DFT results

| Formula | Symmetry | System | measured | Functional | Remark | Net magnetic moment [μB per atom] |
|---|---|---|---|---|---|---|
| MnZr6Te2 | P-62m | - | - | HSE06 hybrid DFT | - | 0.26 |
| Bi2MoWCl2 | P-6m2 | - | - | rVV10 | - | 0.16 |
| VTaO4 | Pnc2 | - | - | DFT (PBE) | - | 0.33 |
| VCaPbO4 | I4mm | - | - | r2SCAN+rVV10 | - | 0.14 |
| VInO2 | Fd-3m | - | - | PBE+U | - | 0.50 |
| CoRu4 | P-3m1 | on the lattice of Ru4Ir | - | DFT (PBE) | - | 0.31 |
| V2TiHfO8 | Imm2 | -0.8% biaxial strain in the (001) plane | - | DFT-LDA | - | 0.17 |
| hexagonal CoBaO3 | - | -1% biaxial strain in the (0001) plane | - | PBE+rVV10L | - | 0.20 |
| RuCo3 | C2/m | - | - | DFT-LDA | - | 0.72 |
| Ni2FeGe | P4/mmm | -2% biaxial strain in the (001) plane | - | DFT (PBEsol) | not the ground state | 0.58 |
| GaCrCo2 Heusler alloy | - | - | saturation moment per atom 0.7525 μB | DFT-LDA | - | 0.75 |
| C15 Mn2Zr | - | - | - | DFT (PBE) | - | 0.51 |
| Co6Fe3GeSi2 | P-3m1 | - | - | DFT (PBEsol) | - | 1.36 |
| Ni2CoMn | Pmm2 | - | - | LAK | - | 1.68 |
| FeCo | Cmmm | - | FeCo (Pm-3m): saturation moment per atom 2.5 μB (0 K) | PBE+rVV10L | - | 2.12 |
| TiKSSe | Pmm2 | - | - | DFT (PBE) | - | 0.25 |
| alpha-FeBiO3 | - | +3% biaxial strain in the (0001) plane, other dimensions held | FeBiO3 (perovskite): saturation moment per atom 0.01 μB (in a saturating field, 5 K, weak ferromagnetism of canted antiferromagnet, epitaxial film, SQUID magnetometry) | PBE+U | - | 0.00 |
| CoLi4F7 | F-43m | - | - | LDA+U | - | 0.33 |
| L11 PtCo | - | - | PtCo (P4/mmm): net moment 1.2 μB/atom | DFT (PBE) | - | 1.09 |
| GaCuO2 | P3m1 | - | - | LDA+U | - | 0.03 |
| AuNi4Co2Fe | Pmm2 | - | - | DFT (PBE) | - | 1.06 |
| VNb2N3 | Immm | - | - | DFT (PBEsol) | - | 0.14 |
| Bi2SbFe3O9 | C2/m | - | - | r2SCAN meta-GGA | - | 0.00 |
| MnSr2S4 | I4/mmm | +1.2% biaxial strain in the (001) plane | - | DFT (PBEsol) | - | 0.46 |
| Ni8FeMg3O16 | R3m | - | - | PBE+U | - | 0.50 |
| VF2Cl | P4/mmm | +1% biaxial strain in the (110) plane | - | DFT (PBE) | - | 0.50 |
| CoFe15 | Pm-3m | - | - | r2SCAN meta-GGA | - | 2.50 |
| GaMnNi2 | Fm-3m | +1.5% uniaxial strain along [111], other dimensions held | unstrained GaMnNi2 (Fm-3m): saturation moment per atom 1 μB (bulk samples) | DFT (PBE) | - | 1.02 |
| VBr2 | P-3m1 | - | - | PBE+U | not the ground state | 1.00 |
| Ni4Pt | R-3m | +2% biaxial strain in the (0001) plane, other dimensions held | - | DFT (PBE) | - | 0.61 |
| Ni3Pt3Fe2 | Pmm2 | +1.6% biaxial strain in the (001) plane | - | DFT (PBEsol) | - | 1.20 |
| La2CoSnO6 | P4/mmm | at 3 GPa | - | DFT (PBEsol) | doubtful | 0.05 |